Simulation summary

| formula | space group | case | theory | remark | ω<sub>max</sub>(Γ) [cm^-1] | expt. |
|---|---|---|---|---|---|---|
| Sb<sub>4</sub>Te<sub>2</sub>Se | R-3m, No. 166 | - | PET-MAD-S 1.6 (machine-learned potential) | doubtful: it relaxed to a cell whose proportions differ from the given one's by over 8%; without LO-TO splitting | 180 | - |
| B1 ScN | - | ε<sub>biax</sub> = +1% in the (111) plane | DFT-PBEsol | without LO-TO splitting | 301 | ScN (Fm-3m): highest zone-centre phonon 340.7 cm⁻¹ (film, spectroscopic ellipsometry) |
| RuRhAl<sub>2</sub> | P4/mmm, No. 123 | +2% strain along [110], no Poisson relaxation | MACE-MPA-0 (machine-learned potential) | without LO-TO splitting | 346 | - |
| CaZnO<sub>2</sub> | P-4m2, No. 115 | ε<sub>biax</sub> = -0.75% in the (001) plane | rigid-ion Morse (force field) | doubtful: it relaxed to a cell whose proportions differ from the given one's by over 8%; without LO-TO splitting | 605 | - |
| K<sub>4</sub>AsI | I4/mmm, No. 139 | - | PET-OMAD-S (machine-learned potential) | without LO-TO splitting | 138 | - |
| Ni3Si | Pm-3m | - | MACE-MPA-0 (machine-learned potential) | without LO-TO splitting | 300 | - |
| YHF | F-43m, No. 216 | - | DFT-PBE | without LO-TO splitting | 929 | - |
| MoSSe | - | sheet, +1% biaxial strain in its plane | SevenNet-0 (machine-learned potential) | without LO-TO splitting | 417 | - |